Calculated properties

[r²SCAN] Y3PdAl3Sn2 (space group P-62m): cell volume per atom = 22 Å3/atom
[r²SCAN+rVV10] NH₄VO₂(HPO₄) (space group Pca2₁, #29): cell volume per atom = 9 Å3/atom [experiment: volume 9.93 Å³/atom (diffraction)]
[r²SCAN+U] Eu₂PuMoO₆ (space group C2/m, #12): cell volume per atom = 14 Å3/atom
[r²SCAN+U] Mg6MnVO8 (space group P4/mmm): cell volume per atom = 10 Å3/atom